| compound | symmetry | case | theory | result | experiment |
|---|---|---|---|---|---|
| defect chalcopyrite HgGa2S4 | - | - | GGA-PBEsol | volume per atom 22.2 Å3/atom | volume 22.21 Å³/atom (diffraction) |
| CaMoSe4 | I41/a | on the lattice of SrMoSe4 | MN12-SX | theoretical direct gap Eg,dir 1.134 eV | - |
| Bi2O2Te | I4/mmm | - | SevenNet-0 (machine-learned potential) | lowest ω_opt(Γ) (< 0 if imaginary) 55.37 1/cm | - |
| ReAg8 | I4/mmm | on the lattice of RePt8 | GGA-PBEsol | lowest ω_opt(Γ) (< 0 if imaginary) 118.8 1/cm | - |
| ordered AlP0.25As0.5Sb0.25 | R3m | - | GGA-PBEsol | lowest ω_opt(Γ) (< 0 if imaginary) 47.04 1/cm | - |
| AlBr2I | Cmcm | - | GGA-PBEsol | volume per atom 31.0 Å3/atom | - |
| GaCl2I | C2/m | at 3 GPa | DD-RSH-CAM | theoretical direct gap Eg,dir 5.363 eV | - |
| wurtzite MgSe | P63mc | +2.4% biaxial strain in the (11-20) plane | r2SCAN meta-GGA | total energy per atom referenced to zero strain 7.155 meV per atom; mean in-plane stress (negative in compression) 1.874 GPa | - |